Compound & Space group & System & Theory & Remark & Result & experimental value \\
\hline
Cs2PoI6 & Fm-3m & +3% biaxial strain in the (110) plane & DFT (PBEsol) & without LO-TO splitting & highest zone-center phonon frequency 141 cm-1 & - \\
C$_{24}$H$_{12}$ & P2$_1$/c, #14 & - & HSE06+D3(BJ) & - & computed smallest direct gap 3.195 eV & C24H12 (P21/c): optical gap = 2.8 eV (film, 100 nm, electron energy-loss spectroscopy) \\